Calculated properties

HISS run on cadmium thiogallate (Ga2CdS4), with r2SCAN cell and atomic positions finished: calculated least direct gap = 3.82 eV [measured: smallest direct gap 3.44 eV (direct, optical absorption)]
r2SCAN0 run on Cs2W3O9(TeO3) [P63] finished: calculated least direct gap = 5.12 eV
DD-r2SCANH with spin-orbit coupling run on orthorhombic alpha-CuSCN, with r2SCAN cell and atomic positions finished: calculated least direct gap = 4.31 eV [measured: CuSCN (rhombohedral beta-CuSCN, R3m): smallest direct gap 3.84 eV (film, UV-vis absorption)]
r2SCAN+rVV10 run on alpha-VAg3O4 finished: calculated least direct gap = 1.43 eV
DD-r2SCANH with spin-orbit coupling run on Pd3P2S8 [P-3m1], on the r2SCAN+rVV10 structure finished: calculated least direct gap = 2.95 eV
HISS run on Ba3InS4Cl [I4/mcm], on the r2SCAN+rVV10 structure finished: calculated least direct gap = 4.46 eV
DD-RSH-CAM run on ZnDyCsTe3 [Cmcm], geometry from r2SCAN plus rVV10 nonlocal correlation (remark: 4f levels left out) finished: calculated least direct gap = 2.49 eV [measured: band gap 2.12 eV (orthorhombic, approximate)]
r2SCAN0 run on Sn2Ga2S5 [Pna2_1], with r2SCAN cell and atomic positions finished: calculated least direct gap = 3.22 eV
B3LYP run on zinc-blende CuCl [F-43m], on the r2SCAN structure finished: calculated least direct gap = 2.71 eV [measured: band gap 3.4 eV (direct)]
PBEsol run on karrooite (Ti2MgO5) [Cmcm] finished: calculated least direct gap = 2.87 eV [measured: band gap 3.6 eV (298 K)]
rev-vdW-DF2 run on β-NaFeO2-type GaLiS2 finished: calculated least direct gap = 2.91 eV [measured: optical gap 4.02 eV (at 80 K, from a Tauc plot of absorption, on a single crystal)]
r2SCAN, corrected for spin-orbit coupling run on KSb5S8 [Pc] finished: calculated least direct gap = 1.80 eV [measured: optical gap 1.82 eV (crystalline)]
QSGW run on CsB3O5 [P2_12_12_1], with r2SCAN cell and atomic positions finished: calculated least direct gap = 10.58 eV [measured: optical gap 7.42 eV (absorption edge)]
r2SCAN run on In6S7 [P21/m] finished: calculated least direct gap = 0.45 eV [measured: band gap 0.64 eV (single crystal, electrical conductivity and Hall coefficient against temperature)]
G0W0@HSE06 run on ZnCaOS [P6_3mc], with r2SCAN cell and atomic positions finished: calculated least direct gap = 4.81 eV [measured: band gap 3.7 eV (experimental value quoted from Sambrook et al. 2007)]
G0W0@r2SCAN, plus r2SCAN's shift by spin-orbit coupling run on orthorhombic ScLaO3, with r2SCAN cell and atomic positions finished: calculated least direct gap = 6.97 eV [measured: band gap 6.0 eV (onset of optical conductivity)]
B3LYP run on ScSI [Pmmn], geometry from r2SCAN plus rVV10 nonlocal correlation (remark: it relaxed far from the starting structure) finished: calculated least direct gap = 3.08 eV
evGW0 run on Zn2P2S6 [C2/m], geometry from r2SCAN plus rVV10 nonlocal correlation finished: calculated least direct gap = 4.11 eV
HSE06 run on cubic MoNa2O4 finished: calculated least direct gap = 6.15 eV [measured: optical gap 4.57 eV (absorption edge from [F(R)hv]^2 plot, UV-Vis diffuse reflectance)]
LAK run on BiAgP2Se6 [R-3] finished: calculated least direct gap = 1.95 eV [measured: smallest direct gap 1.67 eV (20 K, micro-thermoreflectance)]
QSGW run on Tl3TaS4 [I-43m], on the r2SCAN+rVV10 structure finished: calculated least direct gap = 4.05 eV [measured: band gap 2.7 eV (optical absorption edge)]
vdW-DF-cx run on diamond cubic Si [Fd-3m] finished: calculated least direct gap = 2.55 eV [measured: smallest direct gap 3.4 eV (diamond, approximate)]
TASK run on B2 CsBr, geometry from r2SCAN plus rVV10 nonlocal correlation finished: calculated least direct gap = 7.04 eV [measured: band gap 7.3 eV (CsCl type, mostly low-temperature values)]
PBE+D3 run on RbCoF3 [Pm-3m] finished: calculated least direct gap = 0.71 eV
G0W0@PBE run on β-NaFeO2-type GaLiSe2, with r2SCAN cell and atomic positions finished: calculated least direct gap = 3.49 eV [measured: band gap 3.13 eV (295 K, optical transmittance)]
HSEsol run on rutile PbO2 finished: calculated least direct gap = 0.47 eV
HSE06+D3 run on AuRbI3 [C2/m] finished: calculated least direct gap = 1.06 eV
r2SCAN0 run on K3Cr2P3S12 [P21/c] (remark: it relaxed far from the starting structure) finished: calculated least direct gap = 4.04 eV
r2SCAN0 run on In2Na2GeSe6 [Cc], geometry from r2SCAN plus rVV10 nonlocal correlation finished: calculated least direct gap = 3.28 eV [measured: band gap 2.47 eV (monoclinic)]
HSE06 run on potassium red bronze (Mo3KO9), structure from r2SCAN with a Hubbard U correction finished: calculated least direct gap = 1.12 eV
HSE06 run on cubic CaRbF3 finished: calculated least direct gap = 8.71 eV [measured: band gap 10.9 eV]
B3LYP run on BiMg2VO6 [Pnma] finished: calculated least direct gap = 5.07 eV